First-principles data

Formula, Symmetry, Method, Bulk modulus [GPa], experiment
alpha-FeF3, -, r²SCAN, 24, bulk modulus 14 GPa (time-of-flight neutron powder diffraction to 8.28 GPa)
LiCdBO3, P-1, r²SCAN, 87, -
Nb2Mn3Ni, P6_3/mmc, r²SCAN, 134, -
RuSi4P4, P1, r2SCAN+rVV10, 131, -